In the lab, TiO2 (anatase, I41/amd) at ambient pressure shows a highest zone-centre phonon of 639 cm⁻¹ (powder, Raman). At the Buckingham (force field) level, anatase TiO2 in I41/amd (at 3 GPa) (remark: without LO-TO splitting) shows an ω_max(Γ) of 848 cm-1.